Calculated properties

At the r2SCAN level, CeNb₄Ru₅ (P4/m) (remark: the magnetic order is undecided) shows a maximum atomic magnetic moment μ_max of 0.64 μ_B, a net magnetization of 0.08 T, a spin polarization ratio at the Fermi energy (absolute value) of 23 % and a magnetic energy difference ΔE = E_other − E_FM (lowest-energy other order) of 1 meV per magnetic atom.
At the r2SCAN level, PbSe (I4/m) shows a magnetic moment of 0.0 μB/atom.
At the r2SCAN level, KLi₂Gd₂As₃ (P6̄m2) shows a cell volume per atom of 24 Å³ per atom.
According to PBE, Tl₂ThCl₆ (Fd3̄m) has a cell volume per atom of 93 Å³ per atom.
At the r2SCAN+U level, Rb₂KMnF₆ (I4/m) (remark: the magnetic order is undecided) shows a maximum atomic magnetic moment μ_max of 3.30 μ_B, a net magnetization of 0.27 T and a magnetic energy difference ΔE = E_other − E_FM (lowest-energy other order) of 0.0 meV per magnetic atom.
According to HSE06, ZrNI (P2₁/c) has a calculated E_g of 2.5 eV.
At the r2SCAN+rVV10 level, VCl₃ (R3̄) shows a cell volume per atom of 22 Å³ per atom. When it is measured, the volume is 22.62 Å³/atom (diffraction).
According to r2SCAN, NbV₂O₆ (P4₂/mnm) has an E_form of -2.8 eV/atom.
At the r2SCAN+rVV10 level, VN₂Cl₂ (Immm) shows a magnetic moment of 0.0 μB/atom.
At the r2SCAN level, K₂NaNbO₄ (P2₁/m) shows a calculated minimum vertical gap between the valence and conduction bands of 4.94 eV.
At the r2SCAN+U level, LiMoP2O7 (P1) shows a cell volume per atom of 12 Å³ per atom. Measurements on LiMoP2O7 (P21) find a volume of 12.40 Å³/atom (diffraction).
According to PBE, CsIO₃ (R3m) has a cell volume per atom of 22 Å³ per atom. When it is measured, the volume is 20.37 Å³/atom (296 K, diffraction).
According to r2SCAN, BeNiO3 (P63/mmc) (no spin) has an E_form of -1.4 eV/atom.
According to r2SCAN+rVV10, Rb₃AlO₃ (C2/m) has a magnetic moment of 0.0 μB/atom.
At the r2SCAN+rVV10 level, Li₄NbS₂Cl₃ (P6̄m2) shows a cell volume per atom of 16 Å³ per atom.
At the r2SCAN+U level, Ca₇Fe₂O₉ (P3̄m1) shows a cell volume per atom of 13 Å³ per atom.